Calculated properties

Formula & Symmetry & Case & Theory & Remark & Result & experiment \\
\hline
rock-salt KBr & Fm-3m & - & HSE06+D3 & - & lattice parameter a 6.484 Å & a = 6.57 Å (cubic) \\
cubic spinel cadmium chromite & - & single point on the r2SCAN geometry & DFT-HSE06 & on the structure from r²SCAN & clamped-ion dielectric permittivity ε(∞) 4.47 & electronic permittivity 4.6 (cubic spinel, single crystal, infrared reflectivity fit) \\
altaite (lead(II) telluride) & - & - & vdW-DF3-opt2 & - & C33 120 GPa; C44 14.0 GPa; C66 14.0 GPa & C44 13.43 GPa (single crystal, 303.2 K) \\
rock-salt cadmium(II) oxide & - & - & rev-vdW-DF2 & - & formation energy -1.16 eV per atom & formation enthalpy -61.7 kcal/mol (monteponite, 298 K) \\